Ca5(PO4)3F (P6_3/m) by PBE+D3 -> lattice constant a 9.393 Å, lattice parameter c 6.867 Å [expt.: a = 9.367, c = 6.884 Å (fluorapatite, synthetic)]
Ag7PbP3S12 (P2_1/c) by LAK (remark: it relaxed far from the starting structure) -> lattice constant a 11.141 Å, cell length b 10.249 Å, lattice parameter c 21.851 Å, unit cell parameter beta 119.20 deg
beta-Na2S2 (P63/mmc) by LAK -> lattice constant a 4.426 Å, lattice parameter c 10.191 Å [expt.: a = 4.494, c = 10.228 Å (X-ray rotation and powder photographs)]
Be4B (P4/nmm) by r2SCAN+D3 -> lattice constant a 3.324 Å, lattice parameter c 6.948 Å [expt.: a = 3.38, c = 7.06 Å (295 K)]